Calculated properties

Compound; Symmetry; System; Method; Remark; Result; expt.
MgCd2SSe2; Imm2; (010)-oriented surface, 12.6 Å slab; HSE12; -; calculated electronic band gap 2.9 eV; -
SrZnOTe; P63mc; (11-20)-oriented surface, 4.2 Å slab; HSE06; -; calculated electronic band gap 3.6 eV; -
ScAsTe; Pnma; -; r²SCAN+SOC; doubtful: the gap is so narrow that the bands may be inverted; electron band mass 0.18 m_0; -
Ba2ScO4; I4/mmm; (001) surface, 19.8 Å film; PBEsol; -; WF 4.3 eV; -
Mg8LaAg4; I4/mmm; neutral vacancy on the magnesium sublattice (VMg) (14-fold site), 52-atom simulation cell; r2SCAN; -; "mean outward relaxation of the nearest neighbours around the defect -0.005 Å; maximum atomic displacement in the host lattice 0.132 Å"; -
Ge7Si3; Cm; boron substitutional on silicon (BSi) (site 1 of 3), 1 of 9 replaced; mBJ; -; "calculated largest eigenvalue gap in the neighborhood of the Fermi level 0.940 eV; calculated HOMO-LUMO gap 0.000 eV"; -
LaLuO3; P63/mmc; (11-20)-oriented surface, 7.6 Å slab; WC; doubtful: the pseudopotential, basis or grid may have caused an error; calculated smallest valence-to-conduction band gap at the same k-point 3.013 eV; LaLuO3 (Pnma): optical gap 5.6 eV (at an unstated temperature, on a single crystal)
WFe2Ni; P4/mmm; manganese substitutional on iron (MnFe), 1 of 16 replaced; PBEsol; -; "D(E) averaged from about 0.4 eV below to about 0.4 eV above EF 0.862 states/eV per atom; spin polarisation in the vicinity of the Fermi level -21.14 %; cell spin magnetic moment 13.08 Bohr magnetons; largest local spin magnetic moment μ_spin 1.297 Bohr magnetons"; -
BaZnOS; Pca21; (100)-oriented surface, 15.6 Å slab; PBEsol; -; calculated smallest valence-to-conduction band gap at the same k-point 1.877 eV; -
Rb2CdCl2Br2; I4/mmm; (001)-oriented surface, 8.4 Å slab; LDA; -; E_vac − E_CBM 3.3 eV; -
PrRh2Si2; I4/mmm; (100) surface, 4.0 Å film; PBEsol; -; specific surface energy 2.0 J m-2; -
SrSeO3; P21/m; (100)-oriented surface, 8.4 Å slab; PBEsol; -; specific surface energy 0.6 J m-2; -
Sr3Cu4Al2; C2/m; (110)-oriented surface, 8.0 Å slab; HSE06; doubtful: it includes the strain energy of another functional's geometry; specific surface energy 0.9 J m-2; -
SrLaGa2; P-1; -; r2SCAN; -; D(E) averaged from about 0.4 eV below to about 0.4 eV above EF 0.706 states/eV per atom; -
α′-Ag3In; Pm-3m; -; r2SCAN; -; volume per atom 18 A^3/atom; volume 17.79 Å³/atom (diffraction)
Pd3Ag7; P-1; -; r²SCAN+SOC; -; D(E) averaged from about 0.4 eV below to about 0.4 eV above EF 0.278 states/eV per atom; -
Ru2PtNiAl4; R-3m; neutral H interstitial, 32-atom cell, from the pure elements; PBEsol; -; ΔEf 0.7 eV; -
Ti2AlN; P63/mmc; selenium substitutional on nitrogen (SeN), 1 of 8 replaced; r2SCAN; -; "cell parameter a 3.035 Å; c-axis length 13.70 Å; average bond length at the dopant site (6 nearest neighbors) 2.322 Å; per-atom volume change ΔV/V0 4.502 %"; -
HfNb2MoC4; C2/m; (010)-oriented surface, 6.3 Å slab; MACE-MPA-0 (machine-learned potential); -; specific surface energy 2.5 J m-2; -
AlBNP; R3m; Zn substituting for Al, 1 in 13; HSE06+D3(BJ); -; "calculated largest eigenvalue gap in the neighborhood of the Fermi level 1.447 eV; calculated HOMO-LUMO gap 0.000 eV"; -
Ti5Te4; I4/m; sulfur substitutional on tellurium (STe), 1 of 12 replaced; r²SCAN+rVV10; -; D(E) averaged from about 0.4 eV below to about 0.4 eV above EF 0.823 states/eV per atom; -
Ta6MoC7; C2/m; neutral vacancy on the carbon sublattice (VC) (site 3 of 4), relative to the pure elements, supercell of 42 atoms; rev-vdW-DF2; doubtful: it includes the strain energy of another functional's geometry; ΔEf 0.7 eV; -
BaPd4B; Pnma; (001) surface, 11.9 Å film; HSE06; -; WF 2.8 eV; -
InAu2Sb; Pmmn; (100)-oriented surface, 8.7 Å slab; PBEsol; -; D(E) averaged from about 0.2 eV below to about 0.2 eV above EF 0.334 states/eV per atom; -
MoRu3Al2; P4/mmm; (110) surface, 6.3 Å film; HSE06; -; D(E) averaged from about 0.2 eV below to about 0.2 eV above EF 0.517 states/eV per atom; -
SrNiIn4; Cmcm; -; r2SCAN; -; "cell parameter a 4.496 Å; unit-cell parameter b 17.13 Å; c-axis length 7.323 Å; volumetric mass density 7.132 g cm⁻³; mean nearest-neighbour (NN) spacing 2.817 Å; separation of the closest pair of atoms 2.550 Å"; -
Sr2MnPt3Si4; C222; Cu substituting for Pt (4-fold site), 1 in 9; vdW-DF2; -; "D(E) averaged from about 0.4 eV below to about 0.4 eV above EF 0.541 states/eV per atom; spin polarisation in the vicinity of the Fermi level -6.76 %; cell spin magnetic moment 8.306 Bohr magnetons; largest local spin magnetic moment μ_spin 2.840 Bohr magnetons"; -
hexagonal MnCoGe; P63/mmc; lead substitutional on manganese (PbMn), 1 of 12 replaced; r2SCAN; doubtful: the cell, or its vacuum, may be too small for this result; average bond length at the dopant site (14 nearest neighbors) 2.817 Å; -
BaSr2Ca3; P4/mmm; -; r2SCAN; -; D(E) averaged from about 0.2 eV below to about 0.2 eV above EF 1.425 states/eV per atom; -
Ta5Mo4Fe; P4/mmm; neutral vacancy on the iron sublattice (VFe), relative to the pure elements, supercell of 40 atoms; SOGGA; doubtful: it includes the strain energy of another functional's geometry; ΔEf 2.6 eV; -
MgAg2SiSSe3; Cm; (010)-oriented surface, 16.2 Å slab; N12-SX; -; calculated smallest valence-to-conduction band gap at the same k-point 2.366 eV; -
MoIr6Rh; P-6m2; neutral Ir vacancy (site 2 of 2), 24-atom cell; PBEsol; -; D(E) averaged from about 0.4 eV below to about 0.4 eV above EF 0.959 states/eV per atom; -